First-principles data

Within PBE against the same mixture, the sodium tantalum telluride Na3TaTe4 in I-43m, No. 217 (compare: mixture) is found to have an energy above the competing phase assemblage with the Perdew-Burke-Ernzerhof functional of 59 meV/atom.

Within r²SCAN+rVV10, the potassium indium aluminum fluoride K2In2Al3F13 in P2/m, No. 10 is found to have a density ρ of 3.52 g/cm³, a signed distance to the hull of all other phases (positive above) of 60 meV/atom and an energy of cohesion of 4.81 eV per atom.

Within r2SCAN, rhombohedral silver bismuth diselenide in R-3m, No. 166 is found to have a signed distance to the hull of all other phases (positive above) of -2 meV/atom.

Within r2SCAN, LaRhGeSi in Cmcm, No. 63 is found to have a V/N of 20.1 A^3/atom.

dipotassium tetrafluoroberyllate in Pnma, No. 62 was studied in r²SCAN+rVV10 (remark: without LO-TO splitting), where its top zone-centre optical mode equals 882 1/cm.

Within r²SCAN+rVV10, SrZn intermetallic in Pnma, No. 62 is found to have a density ρ of 4.12 g/cm³ and an energy of cohesion of 2.00 eV per atom.

Within r2SCAN, cubic perovskite barium zirconium oxide is found to have an optical dielectric constant of 4.48, a lowest zone-center optical phonon frequency of 104 1/cm, a frequency of the highest optical mode at the Γ point (LO–TO splitting included) of 691 1/cm and an average frequency of the IR-active modes of 126 1/cm. In the lab, BaZrO3 (Pm-3m) shows an electronic permittivity of 4.

calcium triphosphide in P-1, No. 2 was studied in r²SCAN+rVV10, where its magnetic moment per atom equals 0.00 Bohr magnetons per atom.

BiAuSeBr2 in Cmcm, No. 63 was studied in r²SCAN+D4, where its density ρ equals 7.77 g/cm³.

Within r2SCAN, Th3Pt5 intermetallic in P-62m, No. 189 is found to have a formation energy from the elements of -1.32 eV per atom.

Within r2SCAN, ZrTi2Ga4 intermetallic in I4/mmm, No. 139 is found to have a V/N of 16.5 A^3/atom.

the lithium platinum antimonide LiPtSb in F-43m, No. 216 was studied in r2SCAN, where its density ρ equals 9.30 g/cm³, its energy of cohesion equals 3.93 eV per atom and its DOS at the Fermi level equals 0.45 per eV per atom.

ThBiPo in P4/nmm, No. 129 was studied in r2SCAN, where its electron-phonon resistivity at 300 K equals 26.9 micro-ohm cm.

tellurium(IV) oxide in P41212, No. 92 was studied in r²SCAN+rVV10, where its density ρ equals 5.24 g/cm³, its signed distance to the hull of all other phases (positive above) equals 19 meV/atom and its energy of cohesion equals 3.84 eV per atom. When it is measured, the density is 5990 kg/m³ (tetragonal 422) and the cohesive energy is 3.57 eV per atom (heats of formation).

Li2AgSn2 in I41/amd was studied in PBEsol, where its resistivity of a square wire of width 8 nm at 300 K equals 36.6 micro-ohm cm.

Nb5B8S2 in P-3m1, No. 164 was studied in r²SCAN+rVV10, where its magnetic moment per atom equals 0.00 Bohr magnetons per atom.

Within Boltzmann equation in PBEsol, Na2Be2AsP in P-6m2, No. 187 (temperature: 300) is found to have a mean κL at 300 K (BTE, PBEsol) of 9.15 W m⁻¹ K⁻¹, a PBEsol Boltzmann-transport lattice thermal conductivity κl along the lowest-κ direction at 300 K of 1.84 W m⁻¹ K⁻¹, a lattice thermal conductivity anisotropy κ_max/κ_min at 300 K (PBEsol, BTE) of 6.98, a phonon ⟨Γ/ω⟩ at 300 K (PBEsol, BTE) of 1.5 % and a κC/(κP + κC) at T = 300 K (PBEsol phonon BTE) of 1 %.

indium zinc sulfide in P21/m, No. 11 was studied in r2SCAN, where its magnetic moment per atom equals 0.00 Bohr magnetons per atom.

Within r²SCAN+rVV10, the lithium barium copper arsenide Li2Ba3CuAs3 in P-6m2, No. 187 is found to have a conduction-band density of states effective mass of 2.08 m_e, an electron effective mass in the lightest direction of 0.61 m_e, an effective electron mass mn* in the direction of largest mass of 2.13 m_e, an interband spacing to the next-higher band at the electron band edge of 0.32 eV, a DOS effective mass md* for holes of 0.97 m_e and a hole effective mass in the lightest direction of 0.29 m_e.

the strontium gallium germanide Sr4GaGe3 in Pmm2, No. 25 was studied in r2SCAN, where its electron-phonon resistivity at 300 K equals 52.2 micro-ohm cm.

monoclinic copper germanium sulphide was studied in HSE06, where its calculated band gap Eg equals 1.35 eV. In the lab, it shows a band gap of 1.59 eV (exciton photoluminescence).

B1 titanium(IV) carbide was studied in PBEsol, where its PBEsol orientation-averaged coefficient of linear thermal expansion α at 300 K in the full quasiharmonic approximation equals 5.8 ppm/°C, its fraction of the positive thermal expansion canceled by negative-Grüneisen modes at 300 K (PBEsol) equals 0.0 % and its mean linear CTE mismatch vs 8 × 10⁻⁶/K (300–1000 K, PBEsol) equals 0.7 ppm/°C. As measured, it has a linear thermal expansion coefficient of 7.2 10⁻⁶/K (nominal average value).

NbSiSb in P4/nmm, No. 129 was studied in vdW-DF-cx, where its formation energy from the elements equals -0.48 eV per atom.

germanium disulphide in Pnma, No. 62 was studied in r2SCAN, where its density ρ equals 3.14 g/cm³, its signed distance to the hull of all other phases (positive above) equals 37 meV/atom and its energy of cohesion equals 3.63 eV per atom. In the lab, GeS2 (phase not stated) shows a density of 2.942 g/cm³ and a cohesive energy of 3.63 eV per atom (heats of formation).

Within r2SCAN, PdCdSb in F-43m is found to have a solar absorptance αs (flat surface) of 41 %, a plasmonic quality factor −ε1/ε2 at 633 nm of 0.00, a power reflection coefficient at 633 nm of 41 %, a luminous transmittance in daylight (10 nm film) of 32 %, a variation of reflectance R with polarisation at 633 nm of 0 points and a median-to-maximum ratio of the plasma frequencies along the three principal axes of 1.

Within r2SCAN, Hf4B2N3 in P-3m1, No. 164 is found to have a V/N of 11.1 A^3/atom.

Within r²SCAN+rVV10, SrTe2I in Cmcm is found to have a formation energy from the elements of -1.21 eV per atom.

Within r2SCAN, ScIr2Al intermetallic in Fm-3m, No. 225 is found to have a calculated band gap Eg of 0.00 eV.

ThSbN in I4/mmm, No. 139 (wavelength: 1064, thickness: 10) was studied in r²SCAN, for the best-conducting or the mean polarisation, where its lowest plasmon energy (best-conducting or mean polarization) equals 10.91 eV.

diiridium trisulfide in R-3c, No. 167 (temperature: 300) was studied in Boltzmann equation in r²SCAN, where its directionally averaged lattice contribution to the thermal conductivity at 300 K (DFT, r2SCAN) equals 32.0 W m⁻¹ K⁻¹.

Ti2O3S in C2, No. 5 was studied in r2SCAN, where its signed distance to the hull of all other phases (positive above) equals 28 meV/atom.

Within r²SCAN+rVV10, the terbium indium antimonide Tb3InSb4 in Pm-3m, No. 221 is found to have a formation energy from the elements of -0.99 eV per atom.